Task: estimate the DFT (PBEsol) result for orthorhombic GeLiPt (space group Pnma).
Answer: magnetic moment 0.00 μB per atom

Task: estimate the DFT (r2SCAN) result for the (010) surface of monoclinic Ag2S3Si (space group Cc).
Answer: surface energy 0.40 J/m²

Q: What does DFT (r2SCAN) give for cubic Na6OTe2 (space group Fm-3m)?
A: The formation energy is -1.14 eV per atom.

Q: What does PBEsol+U, on the structure from r²SCAN+U give for monoclinic CuFeO6Pr2 (space group P21/c)?
A: The electronic permittivity is 21.59.

Q: What does r²SCAN+U give for triclinic Cu3MgO14V4 (space group P1)?
A: The formation energy is -2.01 eV per atom.

Task: estimate the DFT (r2SCAN) result for tetragonal CaN5Zr4 (space group I4/m).
Answer: resistivity at 300 K of a square wire 8 nm wide in r2SCAN, with any correction for spin-orbit coupling 26.6 μΩ cm, Drude lifetime of the electrons at 300 K in r2SCAN, with any correction for spin-orbit coupling 6.3 fs, phonon-limited resistivity at 77 K by Ziman's formula in r2SCAN, with any correction for spin-orbit coupling 1.87 μΩ cm, plasma energy in r2SCAN, with any correction for spin-orbit coupling 5.88 eV, rise of the phonon-limited resistivity with temperature at 300 K 0.439 % per K and ratio of the highest to the lowest resistivity by direction in r2SCAN, with any correction for spin-orbit coupling 1.33

Task: estimate the DFT (r2SCAN) result for orthorhombic BiDySc2 (space group Cmcm).
Answer: formation energy -0.57 eV per atom

Q: What does r²SCAN+rVV10 give for luzonite-type In3GaAs4 (space group P-43m)?
A: The volume is 26.6 Å³ per atom.

Task: estimate the DFT (r2SCAN) result for tetragonal GeO4Si (space group I-4).
Answer: volume 15.3 Å³ per atom

Q: What does hybrid DFT (HSE06) give for rhombohedral MgSeTeZn (space group R3m)?
A: The calculated least direct gap is 2.45 eV, the density is 4.41 g/cm³ and the energy above competing phases is 26 meV/atom.

Task: estimate the DFT (r2SCAN) result for cubic Al2CuNTi3 (space group Fd-3m).
Answer: magnetic moment 0.00 μB per atom

Q: What does phonons alone in r²SCAN, at 300 K give for rhombohedral C2TiV (space group R-3m)?
A: The mean free path of electrons at 300 K in r2SCAN is 4.1 nm.

Task: estimate the DFT (r2SCAN) result for cubic In2OSc6 (space group Fm-3m).
Answer: formation energy -1.04 eV per atom

Q: What does DFT (r2SCAN) give for the (01-15) surface of rhombohedral C2HfNb2 (space group R-3m)?
A: The work function is 4.08 eV.

Task: estimate the DFT (r2SCAN) result for the (112) surface of orthorhombic Mo3Nb4Ti (space group Pmmm).
Answer: work function 4.53 eV

Task: estimate the DFT (r2SCAN) result for CaHfN2 (space group R-3m).
Answer: density 7.88 g/cm³, energy above competing phases -183 meV/atom and cohesive energy 6.32 eV/atom

Task: estimate the hybrid DFT (HSE06) result for Sr3P4 (space group Fdd2).
Answer: volume 26.0 Å³ per atom
In experiments on Sr3P4 (Fdd2), the volume is 25.90 Å³/atom (diffraction).

Q: What does r²SCAN+rVV10 give for tetragonal Cd4S3Te (space group I-42m)?
A: The density is 5.15 g/cm³, the energy above competing phases is 23 meV/atom and the cohesive energy is 2.83 eV/atom.

Q: What does hybrid DFT (HSE06) give for tetragonal strontium gallium tantalate (Sr2GaTaO6) (space group I4/m)?
A: The lattice thermal conductivity along a at 300 K by the Boltzmann equation in HSE06 is 3.75 W/(m K), the lattice thermal conductivity along b at 300 K by the Boltzmann equation in HSE06 is 3.75 W/(m K), the lattice thermal conductivity along c at 300 K by the Boltzmann equation in HSE06 is 4.66 W/(m K), the free path beyond which half of the heat is carried at 300 K by the Boltzmann equation in HSE06 is 2.9 nm, the mean lattice thermal conductivity with one isotope of each element at 300 K by the Boltzmann equation in HSE06 is 4.06 W/(m K) and the share of the heat-carrying phonons' scattering that is by four-phonon collisions at 300 K by the Boltzmann equation in HSE06 is 15.5 %.

Task: estimate the DFT (r2SCAN) result for TiP-type zirconium monoarsenide (space group P63/mmc).
Answer: resistivity at 300 K of a square wire 8 nm wide in r2SCAN, with any correction for spin-orbit coupling 54.5 μΩ cm, Drude lifetime of the electrons at 300 K 15.3 fs, phonon-limited resistivity at 77 K by Ziman's formula in r2SCAN, with any correction for spin-orbit coupling 5.24 μΩ cm, plasma energy in r2SCAN 2.95 eV, rise of the phonon-limited resistivity with temperature at 300 K in r2SCAN, with any correction for spin-orbit coupling 0.367 % per K and ratio of the highest to the lowest resistivity by direction in r2SCAN, with any correction for spin-orbit coupling 1.67

Q: What does r²SCAN, with independent particles give for cubic AlBi4In3 (space group P-43m)?
A: The film's extinction coefficient k at 193 nm is 2.08 and the film's refractive index n at 193 nm is 0.59.

Task: estimate the hybrid DFT (HSE06) result for monoclinic Cu2GeS3TeZn (space group Cm).
Answer: lattice thermal conductivity in its best direction at 300 K by the Boltzmann equation in HSE06 6.61 W/(m K)

Q: What does r²SCANh give for Pb4ZrTi3O12 (space group I4mm)?
A: The formation energy is -2.59 eV per atom.

Q: What does phonons alone in r²SCAN, at 300 K give for orthorhombic As2Sc3Se (space group Immm)?
A: The mean free path of electrons at 300 K in r2SCAN, with any correction for spin-orbit coupling is 11.6 nm and the phonon-limited resistivity at 300 K in r2SCAN, with any correction for spin-orbit coupling is 16.86 μΩ cm.

Q: What does r²SCAN with independent particles and HSE06's gap, at long wavelengths give for tetragonal La2O5Re (space group I4/m) (gap: HSE06, wavelength: 589, thickness: 500)?
A: The long-wave refractive index by independent particles is 2.27 and the long-wave birefringence by independent particles is 0.167.

Q: What does DFT (r2SCAN) give for ThCo2Al10 (space group Cmcm)?
A: The width of the hyperbolic range of photon energy is 0.00 eV, the chroma C* is 1, the lightness L* is 82, the redness a* is 0.00, the yellowness b* is 1 and the least plasma energy over polarisations is 2.81 eV.

Task: estimate the DFT (r2SCAN) result for the (100) surface of monoclinic AsTe5Zr4 (space group C2/m).
Answer: work function 4.62 eV

Q: What does the Bethe-Salpeter equation for an X-ray absorption spectrum (on r²SCAN's bands) give for ximengite (bismuth phosphate) (remark: at one of O's 2 sites)?
A: The cross-section at the first peak of the O K edge by the Bethe-Salpeter equation is 1.36 Mb.

Q: What does r²SCAN+rVV10 give for Cs2S5 (space group P212121)?
A: The density is 3.24 g/cm³, the energy above competing phases is -13 meV/atom and the cohesive energy is 3.20 eV/atom.
As measured, it has a density of 3.19 g/cm³.

Task: estimate the AMSET without the carriers' screening of phonons (r²SCAN's bands fitted to HSE06's, with spin-orbit coupling) result for Ag2ZnSiTe4 (space group I-42m).
Answer: Seebeck coefficient with 10¹⁹ electrons per cm³ at 900 K by AMSET -324 μV/K and rate at which polar phonons scatter electrons in the pure crystal at 900 K 70.2 per ps

Task: estimate the DFT (r2SCAN) result for Sr4GeN4 (space group C2/c).
Answer: density 4.86 g/cm³, energy above competing phases 24 meV/atom and cohesive energy 4.11 eV/atom

Q: What does DFT (r2SCAN) give for orthorhombic BCHf2 (space group Cmcm)?
A: The density is 12.28 g/cm³, the energy above competing phases is 45 meV/atom and the states at Fermi level is 0.27 per eV per atom.